DFT results

| compound | space group | method | electron band mass [m_e] | experiment |
|---|---|---|---|---|
| monoclinic WP₃O₉ | #9 | r²SCAN+U | 0.52 | - |
| trigonal ordered Na₀.₅Li₀.₅NbSe₂ | #164 | r²SCAN | 0.64 | - |
| monoclinic CsPaBr₄ | #12 | r²SCAN+rVV10 | 1.10 | - |
| triclinic C₆H₈Na₂O₁₁S₂ | #2 | r²SCAN+rVV10 | 6.10 | - |
| monoclinic Li₄CoTiO₆ | #5 | r²SCAN+U | 5.40 | - |
| monoclinic AcGaZrO₅ | #15 | r²SCAN | 0.47 | - |
| trigonal SrInMoF₆ | #163 | r²SCAN+U | 0.80 | - |
| triclinic (C₄H₆O₄)(CH₄N₂S)₂ | #2 | r²SCAN+rVV10 | 5.10 | - |
| trigonal CaFeZn₂H₈ | #147 | r²SCAN | 0.86 | - |
| triclinic C₆H₁₄Cl₄N₂Pd | #2 | r²SCAN+rVV10 | 4.40 | - |
| SrTcO4F | C2/m | r²SCAN | 3.70 | - |
| triclinic Ag₂PbAlF₈ | #2 | r²SCAN | 6.20 | - |
| orthorhombic Tl₂AgBr₂Cl | #36 | r²SCAN+rVV10 | 0.57 | - |
| β-BiI | #12 | r²SCAN+rVV10 | 0.22 | electron mass 0.15 m_e (2.6e+18 carriers per cm³, in the basal plane, Shubnikov-de Haas cyclotron mass) |
| trigonal SrPdTeO₆ | #149 | r²SCAN | 2.90 | - |
| monoclinic RbLaPtO₃ | #12 | r²SCAN | 0.42 | - |
| LiCu2PSe4 | I-42m | r²SCAN | 1.20 | - |
| trigonal ordered Ba₁.₅Ca₀.₅PN₃ | #164 | r²SCAN | 0.46 | - |
| monoclinic C₂H₈ClNS | #14 | r²SCAN+rVV10 | 2.30 | - |
| MnAlGeO5 | Pnnm | r²SCAN+U | 3.40 | - |
| orthorhombic EuI₂ | #62 | r²SCAN+rVV10 | 0.79 | - |
| tetragonal MgAl₂GeN₄ | #121 | r²SCAN | 0.34 | - |
| Li2GaAlSi2O8·2H2O | P21 | r²SCAN | 0.54 | - |
| trigonal CaPaWO₆ | #163 | r²SCAN | 2.40 | - |
| Ag2HfTe3 | C2/m | r²SCAN+rVV10 | 0.99 | - |
| orthorhombic MoO₃ | #33 | r²SCAN | 0.73 | - |
| orthorhombic CsEr₂Ag₃Te₅ | #63 | r²SCAN+rVV10 | 0.56 | - |
| monoclinic YSc₃S₆ | #11 | r²SCAN | 0.89 | - |
| tetragonal CuHg₂GaSe₄ | #82 | HSE06 + SOC | 0.06 | - |
| C12H11N3O3 | P-1 | r²SCAN+rVV10 | 5.00 | - |
| RbCuPdSe5 | P21/m | r²SCAN | 1.50 | - |
| orthorhombic CaAl₂Se₂S₂ | #66 | r²SCAN | 0.74 | - |